Compound, Symmetry, Case, Functional, Result, observed
Sr-åkermanite (strontium magnesium disilicate), "P-421m, #113", -, r2SCAN+D4, cell parameter a 7.992 Å; c 5.148 Å, "a = 8.011, c = 5.164 Å (295 K, powder XRD)"
cubic Ba4NaSb3O12, "Im-3m, #229", -, r2SCAN+rVV10, static ε_r 21.0, "static permittivity = 14.8 (cubic, at 1 MHz)"
tetragonal palladium(II) selenide, "P42/mbc, #135", single point on the r2SCAN geometry, CAM-B3LYP, calculated band-gap energy 3.33 eV, "PdSe (B34, P42/m): band gap = 0.2 eV (polycrystal, thermal gap, n-type)"
antifluorite rubidium monoxide, "Fm-3m, #225", -, HSE06 hybrid DFT, calculated minimum direct band gap 3.30 eV, -